Simulation summary

RuTa (Cmmm, no. 65) by DFT (PBEsol) → calculated energy gap 0.00 eV
BaPtZnGe2 (I-4m2) by HSE06 hybrid DFT → heat of formation -0.60 eV atom⁻¹
Al4Pt4TaV3 (P-43m, no. 215) by BEEF-vdW → heat of formation -0.48 eV atom⁻¹
NbS4W (Amm2, no. 38) by rVV10 → heat of formation -1.02 eV atom⁻¹
B8CaNb2Zr (Immm, no. 71) by r2SCAN+SOC → mean atomic volume 10.0 A^3/atom
CNTi2W2 (Imm2, no. 44) by r2SCAN meta-GGA → heat of formation -0.60 eV atom⁻¹
LaSc2Zn (P4mm) by DFT (PBEsol) → a 3.405 angstrom, c-axis lattice parameter 8.281 angstrom, crystallographic density Dx 5.088 g/cm3, average nearest-neighbour interatomic distance 3.010 angstrom
orthorhombic tridymite (SiO2) (C2221), -0.8% uniaxial strain along [100] by r2SCAN meta-GGA (remark: without LO-TO splitting) → top zone-centre optical mode 1258 cm⁻¹; vs observed: unstrained SiO2 (P42/mnm): highest zone-centre phonon = 966.2 cm⁻¹ (Raman)
wurtzite-derived N3PZn2, (010) plane strained biaxially by +1% by r2SCAN meta-GGA → mean atomic volume 10.6 A^3/atom
ScSiV (P4/nmm, no. 129) by PBEsol+SOC → electronic DOS in a window of about ±0.4 eV centered on the Fermi energy 0.879 states/eV per atom
Sr2HfPtO6 (C2/m) by HSE06 hybrid DFT → calculated Eg^dir 3.535 eV
Ca2IrZnC (P4/mmm) by DFT (PBEsol) → electronic DOS in a window of about ±0.2 eV centered on the Fermi energy 0.451 states/eV per atom, shear modulus (VRH average) 46.63 GPa, VRH Young's modulus 117.6 GPa, C11 144.2 GPa, C12 9.49 GPa, C13 27.26 GPa
CS14 (R-3m), at 3 GPa by SevenNet-0+D3(BJ) (machine-learned potential) (remark: without LO-TO splitting) → top zone-centre optical mode 1354 cm⁻¹
As2Ga5N2Sb (R3m, no. 160), (0001) plane strained biaxially by +1% by r2SCAN meta-GGA → (0001) out-of-plane strain -0.422 %
Cd3Se3TeZn (Cm, no. 8) by rSCAN → calculated energy gap 0.85 eV
ordered Al0.75In0.25Se (Pm-3m, no. 221) by r2SCAN meta-GGA → heat of formation -0.42 eV atom⁻¹